{"formula": "beryllium sulfide BeS", "sg": "P4₂/mnm", "xc": "GGA-PBEsol", "remark": "without LO-TO splitting", "maximum zone-center phonon frequency (no LO-TO splitting) [1/cm]": 631}
{"formula": "SrAgPt₂Sn intermetallic", "sg": "I4̄m2", "xc": "SCAN", "computed energy gap [eV]": 0.00}
{"formula": "Ga₄AlP₃As₂", "sg": "Imm2", "xc": "r²SCAN", "volume [Å^3/atom]": 21.3}
{"formula": "TiSi₃C₄", "sg": "Amm2", "case": "-2% biaxial strain in the (001) plane", "xc": "r²SCAN", "volume [Å^3/atom]": 10.8}
{"formula": "COS", "sg": "R3m", "xc": "LDA+SOC", "computed energy gap [eV]": 4.72}
{"formula": "gallium aluminum phosphide GaAl₂P₃", "sg": "Imm2", "xc": "GGA-PBEsol", "unit-cell parameter a [Å]": 3.863, "b [Å]": 11.59, "c-axis length [Å]": 5.459, "mass density [g/cm3]": 2.945, "mean NN distance [Å]": 2.362}
{"formula": "RuIr₂ intermetallic", "sg": "I4/mmm", "case": "on the lattice of RuPt2", "xc": "rSCAN", "computed energy gap [eV]": 0.00}
{"formula": "barium zirconium nitride BaZrN₂", "sg": "I4̄2d", "xc": "mBEEF", "ΔH_f [eV atom⁻¹]": -1.47}
{"formula": "PtTe2", "sg": "P-3m1", "xc": "r2SCAN+SOC", "DOS within ~0.2 eV of E_F [states/eV per atom]": 0.388, "Fermi velocity averaged over the Fermi surface [10⁵ m/s]": 4.846}
{"formula": "zinc-blende MgO", "xc": "LDA", "volume [Å^3/atom]": 11.6, "experiment": "MgO (Fm-3m): volume = 9.34 Å³/atom (296 K, diffraction)"}
{"formula": "NbAuAl intermetallic", "sg": "I4mm", "xc": "HSE06", "DOS within ~0.2 eV of E_F [states/eV per atom]": 0.443, "Fermi velocity averaged over the Fermi surface [10⁵ m/s]": 4.811}
{"formula": "Mg₄NiZn₃ intermetallic", "sg": "P4/mmm", "xc": "SevenNet-l3i5 (machine-learned potential)", "remark": "doubtful: it relaxed to a cell whose proportions differ from the given one's by over 8%", "ΔH_f [eV atom⁻¹]": -0.12}
{"formula": "rubidium silver oxide RbAgO₂", "sg": "Pmmm", "xc": "SevenNet-l3i5+D3(BJ) (machine-learned potential)", "min. optical phonon freq. at Γ (imag. as negative) [1/cm]": 58.11}
{"formula": "NbVAl", "sg": "Imma", "xc": "GGA-PBEsol", "min. optical phonon freq. at Γ (imag. as negative) [1/cm]": 97.98, "electron-phonon coupling constant λ": 0.912, "electron MFP at room temperature [nm]": 1.817}
{"formula": "Rb₆OTe₂", "sg": "P3̄m1", "case": "on the lattice of Cs6OTe2", "xc": "DD-RSH-CAM", "computed energy gap [eV]": 3.10}
{"formula": "CaSnSeO₆", "sg": "P312", "xc": "r2SCAN+D3(BJ)", "computed minimum direct band gap [eV]": 3.263}
{"formula": "CoFCl", "sg": "P2₁/m", "xc": "rVV10", "volume [Å^3/atom]": 17.2}
{"formula": "Mg₂PtAg intermetallic", "sg": "P4/mmm", "xc": "HISS+SOC", "remark": "doubtful", "DOS within ~0.2 eV of E_F [states/eV per atom]": 0.273}
{"formula": "mercury bismuth antimonide Hg₄Bi₇Sb", "sg": "P3m1", "xc": "GGA-PBEsol", "DOS within ~0.4 eV of E_F [states/eV per atom]": 0.396, "maximum phonon frequency at Γ (simulation cell) [1/cm]": 112.8, "enthalpy of mixing ΔH_mix from the P3̄m1 end members HgSb₂ and HgBi₂ [meV atom⁻¹]": 0.569}
{"formula": "strontium platinum arsenide SrPtAs", "sg": "P6₃/mmc", "xc": "RPA@r2SCAN", "ΔH_f [eV atom⁻¹]": -1.07}
{"formula": "rubidium yttrium selenide RbYSe₂", "sg": "R3m", "xc": "r²SCAN", "mass density [g/cm3]": 4.466, "mean NN distance [Å]": 3.025, "unit-cell parameter a [Å]": 4.206, "c-axis length [Å]": 24.20, "average of the 6 shortest interatomic distances from the Rb site [Å]": 3.456}
{"formula": "Sr₂TaNO₃", "sg": "Cmcm", "case": "-2.4% biaxial strain in the (010) plane", "xc": "r²SCAN", "remark": "without LO-TO splitting", "maximum zone-center phonon frequency (no LO-TO splitting) [1/cm]": 1014}
{"formula": "strontium copper germanide SrCuGe₃", "sg": "I4mm", "xc": "rev-vdW-DF2", "volume [Å^3/atom]": 21.0}
{"formula": "RbNa2CuS2", "sg": "I4/mmm", "xc": "HSE06", "remark": "without LO-TO splitting", "maximum zone-center phonon frequency (no LO-TO splitting) [1/cm]": 420}